Simulation summary

We ran PBEsol on Al4Co5Fe (space group P4/mmm) (remark: without LO-TO splitting) and found that its ω_max(Γ) is 411 cm⁻¹.

We ran PBEsol on Au4Nb (space group I4/m) (remark: without LO-TO splitting) and found that its ω_max(Γ) is 166 cm⁻¹.

We ran PBEsol on K2RbCs3Sb2 (space group P3m1) (remark: without LO-TO splitting) and found that its ω_max(Γ) is 117 cm⁻¹.

When YCaS2 (space group P4/mmm) is calculated with PBEsol (remark: without LO-TO splitting), the ω_max(Γ) is 303 cm⁻¹.

We ran PBEsol on Sc3GeTe2 (space group C2/c) (remark: without LO-TO splitting) and found that its ω_max(Γ) is 239 cm⁻¹.

When Ta2CuO6 (space group P-1) is calculated with MACE-MPA-0 (machine-learned potential) (remark: not the ground state; without LO-TO splitting), the ω_max(Γ) is 821 cm⁻¹.

When MnTe2 (space group P-3m1) is calculated with rVV10 (remark: without LO-TO splitting), the ω_max(Γ) is 216 cm⁻¹. As measured, MnTe2 (Pa-3) has a highest zone-centre phonon of 183 cm⁻¹ (single crystal, polarised Raman scattering).

We ran PET-OMAD-S (machine-learned potential) on Pb5SSe3Te (space group Cm) (remark: without LO-TO splitting) and found that its ω_max(Γ) is 171 cm⁻¹.

When Nb2CSi (space group P63/mmc) is calculated with PET-OMAD-S (machine-learned potential) (remark: without LO-TO splitting), the ω_max(Γ) is 612 cm⁻¹.

We ran SevenNet-0 (machine-learned potential) on HfGeO4 (space group P4/nbm) (remark: without LO-TO splitting) and found that its ω_max(Γ) is 768 cm⁻¹.

We ran PBEsol on IrHfGe (space group P63mc) (remark: without LO-TO splitting) and found that its ω_max(Γ) is 233 cm⁻¹.

When CsIF6 (space group R-3) is calculated with PBEsol (remark: without LO-TO splitting), the ω_max(Γ) is 557 cm⁻¹.

We ran PBEsol on SnGe4Si (space group Cm) (remark: without LO-TO splitting) and found that its ω_max(Γ) is 376 cm⁻¹.

When Ni2CoRu3 (space group Cm) is calculated with PBEsol (remark: without LO-TO splitting), the ω_max(Γ) is 276 cm⁻¹.

We ran PBEsol on Zr3GeO (space group Cmcm) (remark: without LO-TO splitting) and found that its ω_max(Γ) is 462 cm⁻¹.

When NiRu2Y3 (space group P4/mmm) is calculated with PBEsol (remark: without LO-TO splitting), the ω_max(Γ) is 216 cm⁻¹.

When Ru5Ti4Ge (space group P4/mmm) is calculated with SevenNet-l3i5 (machine-learned potential) (remark: without LO-TO splitting), the ω_max(Γ) is 363 cm⁻¹.

When TiWMoAl (space group F-43m) is calculated with PET-OMAD-S (machine-learned potential) (remark: without LO-TO splitting), the ω_max(Γ) is 339 cm⁻¹.

When ordered Cd0.8Zn0.2O (space group R3m) is calculated with MACE-MPA-0 (machine-learned potential) (remark: without LO-TO splitting), the ω_max(Γ) is 504 cm⁻¹.

When Zn4BeSe3Te2 (space group Imm2) is calculated with PBEsol (remark: without LO-TO splitting), the ω_max(Γ) is 481 cm⁻¹.

We ran PBEsol on CoMoVTi (space group F-43m) (remark: without LO-TO splitting) and found that its ω_max(Γ) is 269 cm⁻¹.

When La2NiGa6 (space group Fm-3m) is calculated with PBEsol (remark: without LO-TO splitting), the ω_max(Γ) is 200 cm⁻¹.

We ran PET-MAD-S 1.6 (machine-learned potential) on Ag4Al5 (space group P-1) (remark: without LO-TO splitting) and found that its ω_max(Γ) is 300 cm⁻¹.

We ran PBEsol on Ni2La2Ca (space group Cmmm) (remark: without LO-TO splitting) and found that its ω_max(Γ) is 157 cm⁻¹.

When FeLuNO (space group P4/mmm) is calculated with PET-OMat-S (machine-learned potential) (remark: without LO-TO splitting), the ω_max(Γ) is 512 cm⁻¹.

When AuV (space group P21/m) is calculated with PET-OMat-S (machine-learned potential) (remark: without LO-TO splitting), the ω_max(Γ) is 265 cm⁻¹.

We ran PET-OMat-S (machine-learned potential) on Ni8Hf (space group I4/mmm) (remark: without LO-TO splitting) and found that its ω_max(Γ) is 270 cm⁻¹.

We ran r2SCAN on Ga3FeMg2 (space group P63/mmc) (remark: doubtful; without LO-TO splitting) and found that its ω_max(Γ) is 294 cm⁻¹.

When Zn4Ni5Cr (space group P4/mmm) is calculated with PBEsol (remark: without LO-TO splitting), the ω_max(Γ) is 293 cm⁻¹.

We ran PBEsol on Ba2SH2 (space group P-3m1) (remark: without LO-TO splitting) and found that its ω_max(Γ) is 741 cm⁻¹.

We ran PBEsol on Mo4WNb (space group Cmm2) (remark: without LO-TO splitting) and found that its ω_max(Γ) is 260 cm⁻¹.

We ran EAM (force field) on NiPdCo4 (space group P3m1) (remark: without LO-TO splitting) and found that its ω_max(Γ) is 309 cm⁻¹.